First-principles data

GePbCSn (P3m1) was studied in revPBE (remark: doubtful: it includes the strain energy of another functional's geometry), where its formation energy from the elements equals 0.67 eV/atom.

Al3Te4 (Fd-3m, #227) was studied in DFT-PBEsol, where its lowest zone-center optical phonon frequency (negative if imaginary) equals 51.11 cm^-1.

Nb was studied in DFT-PBE, where its density of states within about 0.2 eV of the Fermi energy equals 1.532 states/eV per atom and its average Fermi velocity equals 5.544 10⁵ m/s.

Within DFT-PBEsol, Fe6PtAu (P4/mmm) is found to have a density of states within about 0.2 eV of the Fermi energy of 0.996 states/eV per atom, a spin polarization near E_F of -59.65 %, a Hill shear modulus of 66.90 GPa, a VRH Young's modulus of 179.9 GPa, a C11 of 236.7 GPa and a C12 of 165.0 GPa.

Ru8CuAl7 (I4/mmm, #139) (+1.5% biaxial strain in the (001) plane) was studied in BLYP, where its density of states within about 0.4 eV of the Fermi energy equals 0.855 states/eV per atom.

When unstrained Ge2SSe (alloy, Pnma) is measured, the smallest direct gap is 1.38 eV (polarised absorption and photoreflectance). Ge2SSe (P21/m) (-2.4% uniaxial strain along [100]) was studied in GW (G0W0 from PBE), where its calculated lowest direct bandgap equals 1.331 eV.

Within DFT-PBEsol, MnFePtNi (Pmmm) (-1.5% uniaxial strain along [001]) is found to have a lattice parameter a of 3.660 Å, a cell parameter along the b axis of 3.682 Å, a cell length c of 3.625 Å, a density of 12.39 g/cm3, an average nearest-neighbor distance of 2.576 Å and a shortest bond length from Pt to its first coordination sphere of 2.576 Å.

Within DFT-PBE, ordered Cd0.5Hg0.5Se (Pmn21, #31) is found to have a density of 6.469 g/cm3, an average nearest-neighbor distance of 2.691 Å, a lattice parameter a of 4.410 Å, a cell parameter along the b axis of 8.809 Å, a cell length c of 6.223 Å and an average of the 4 shortest interatomic distances from the Se site of 2.698 Å.

InSc3Al2N6 (P3m1, #156) (on the lattice of InGa3Al2N6) was studied in DFT-PBEsol, where its direction-averaged hole mass m_h (harmonic mean) equals 0.848 m_0.

Experimentally, Fe (Im-3m) has a saturation moment per atom of 2.2 μB (bcc, 0 K). Within PW91, alpha-Fe is found to have a magnetic moment of 2.16 μ_B/atom.

ordered Ge1.5Si1.5N4 (R3, #146) (+0.75% biaxial strain in the (0001) plane) was studied in DFT-PBE, where its lattice strain Δd/d_0 of the (0001) planes equals -0.341 %.

SrAl2PbO6 (R32, #155) (at 12 GPa) was studied in DFT-PBEsol, where its cell volume per atom equals 10.0 Å^3/atom.

TaNb2PO10 (P-4, #81) was studied in PET-OMat-S+D3(BJ) (machine-learned potential), where its cell volume per atom equals 12.9 Å^3/atom.

Ta2Fe3Pd (P63/mmc) was studied in DFT-PBE, where its calculated E_CBM − E_VBM over the mesh k-points only (may exceed the true E_g, taken as 0 if below 0.1 eV) equals 0.00 eV.

BaCdAsF (P4/nmm, #129) (on the lattice of BaCdSbF) was studied in DFT-PBEsol, where its m_e* equals 0.23 m_0.

Within DFT (LDA), Au4NBr (P-43m, #215) is found to have a formation energy from the elements of 0.58 eV/atom.

Within DFT (r2SCAN), Na6MnO5 (I4mm) is found to have a magnetic moment of 0.25 μ_B/atom.

Within DFT-PBEsol, Cd2SSe (P4/mmm) (+2% biaxial strain in the (001) plane, other dimensions held) is found to have an E_strained − E_unstrained of 7.967 meV/atom and a mean biaxial stress (tension positive) of 3.177 GPa.

Sc2SeTe2 (R3m, #160) was studied in PET-OMAD-S+D3(BJ) (machine-learned potential) (remark: without LO-TO splitting), where its highest phonon wavenumber at q = 0 (without LO–TO splitting) equals 278 cm^-1.

Within rSCAN, CdGeN2 (P3m1, #156) (+3% biaxial strain in the (0001) plane) is found to have a calculated E_gap of 0.00 eV.

When ZrC (Fm-3m) is measured, the volume is 12.98 Å³/atom (298 K, diffraction). rocksalt ZrC was studied in RPBE, where its cell volume per atom equals 13.2 Å^3/atom.

ordered Mg0.5Zn0.5Se (R3m, #160) was studied in DFT-PBEsol (remark: without LO-TO splitting), where its highest phonon wavenumber at q = 0 (without LO–TO splitting) equals 294 cm^-1.

Within DFT-PBE, YScAl2N4 (Pmm2, #25) (-2.25% biaxial strain in the (100) plane) is found to have a calculated E_gap of 0.78 eV.

In the lab, unstrained CdF2 (Fm-3m) shows a highest zone-centre phonon of 315 cm⁻¹ (300 K, Raman scattering). fluorite CdF2 (Fm-3m, #225) (-3.6% biaxial strain in the (001) plane) was studied in DFT-PBEsol (remark: without LO-TO splitting), where its highest phonon wavenumber at q = 0 (without LO–TO splitting) equals 350 cm^-1.

Ta4NbCrC4 (C2/m, #12) was studied in DFT-PBE, where its formation energy from the elements equals -0.46 eV/atom.

GaCCl (P-3m1, #164) was studied in DFT (LDA), where its formation energy from the elements equals -0.19 eV/atom.

cubic LaAlO3 (-0.5% biaxial strain in the (001) plane) was studied in LAK, where its m_e* equals 0.55 m_0.

Within DFT-PBE, RbAuSe (Cmcm, #63) is found to have a one-third of the trace of the high-frequency dielectric tensor of 4.423 and a static refractive index n(0) averaged over directions of 2.103.

TiW5N6 (P-31m, #162) was studied in DFT-PBE, where its density of states within about 0.4 eV of the Fermi energy equals 0.439 states/eV per atom.

Within PBE+D3(BJ), α-PtO2 (P-3m1, #164) is found to have a calculated lowest direct bandgap of 1.905 eV.

When In2O3 (Ia-3) is measured, the electron mass is 0.3 m_e (crystalline). Within DFT (r2SCAN), In2O3 (Pbcn, #60) is found to have a m_e* of 0.17 m_0.

Within GFN1-xTB (tight binding), Ga2AlPAs2 (P3m1) (+2.4% uniaxial strain along [0001]) is found to have a cell volume per atom of 23.1 Å^3/atom.